Calculated properties

crystal	symmetry	system	functional	remark	result	measured
Li3AuS2	R32	-	MACE-MPA-0 (machine-learned potential)	-	elastic constant C11 37.86 GPa; elastic constant C12 24.87 GPa; elastic constant C13 15.53 GPa; elastic constant C33 27.57 GPa; elastic constant C44 -3.18 GPa	-
Cu4NiSi2S7	C2	under 3 GPa	r²SCAN	-	lattice constant a 11.48 Å; lattice constant b 5.129 Å; lattice constant c 8.088 Å; density 4.194 g/cm³; mean distance to the nearest neighbour 2.165 Å; shortest distance from Ni to its first shell of neighbours 2.243 Å	Cu4NiSi2S7 (C2): a = 11.551 Å (on the paper's own axes)
FeBi2PbO6	R3	100% unlike-species pairs, R3 ordering	PET-OMat-S (machine-learned potential)	-	volume 15.0 Å³/atom	-
Cd3PtGa3Ge2	P-62m	under 3 GPa	r²SCAN	-	change in volume -3.367 %	-
NiPd3Au2Sn8	Pm	-	PET-OMat-S (machine-learned potential)	-	volume 22.1 Å³/atom	-
Sr3Mn2O5	Cmmm	-	SevenNet-l3i5 (machine-learned potential)	-	lowest optical phonon at the zone centre (negative if imaginary) -69.45 cm⁻¹	-
rutile stannic oxide	-	sheared by +1.5% between the [110] and [001] axes	evGW@r2SCAN	-	calculated smallest direct gap 3.614 eV	unstrained SnO2 (tetragonal, P42/mnm): band gap 3.6 eV
C10H18	P21/c	-	rVV10	doubtful	hole mass (harmonic mean over directions) 2.430 m_e	-
SrLaCu2In12	I4/mmm	-	r²SCAN	-	volume 25.5 Å³/atom	-
Cu4CdSn	C2/m	-	PET-MAD-S 1.6 (machine-learned potential)	without LO-TO splitting	top optical phonon 197 cm-1	-
Sc2Ti3N4	P-3m1	+1% biaxial strain in the (0001) plane	SCAN	-	density of states within about 0.2 eV of the Fermi level 0.415 states/eV per atom	-
Sc3InGa2Al4As10	C2	-	GGA-PBEsol	-	energy of formation -0.47 eV/atom	-
HgSnBi2	Fm-3m	under 3 GPa	r²SCAN	-	volume 27.3 Å³/atom	-
Sn2Te	Cmcm	-	HSE03	-	calculated band gap 0.00 eV	-
Sr2Ag2CoO2Se2	I4/mmm	-	HSE	doubtful	calculated band gap 0.58 eV	-
RbKNb2O6	Amm2	-	SCAN0	-	calculated band gap 4.83 eV	-
Sc4BiSe3	P2/c	-	HSEsol	-	calculated band gap 0.00 eV	-
KTl3I4	Cmmm	-	GGA-PBEsol	doubtful	hole mass (harmonic mean over directions) 0.311 m_e	-
InGa2Al2P5	I-4m2	under biaxial strain of -4.5% in the (001) plane	GGA-PBEsol	-	volume 20.2 Å³/atom	-
CaPd2SiP	I4mm	-0.5% axial strain in the [100] direction	GGA-PBEsol	-	density of states within about 0.2 eV of the Fermi level 0.452 states/eV per atom; energy relative to the unstrained cell 0.186 meV/atom; uniaxial stress, positive in tension -0.673 GPa	-
PbMg2Cl6	P-31m	sheared by +2.25% between the [1-100] and [11-20] axes	HSE	-	calculated band gap 5.23 eV	-
HfO3	Cmcm	+1% biaxial strain in the (010) plane, other dimensions held	optB88-vdW	doubtful	hole mass (harmonic mean over directions) 3.140 m_e	-
In2BiAs	P-4m2	-	SevenNet-0+D3(BJ) (machine-learned potential)	-	volume 33.2 Å³/atom	-
NbCoNiCu	Pmmm	-	GGA-PBEsol	without LO-TO splitting	top optical phonon 254 cm-1	-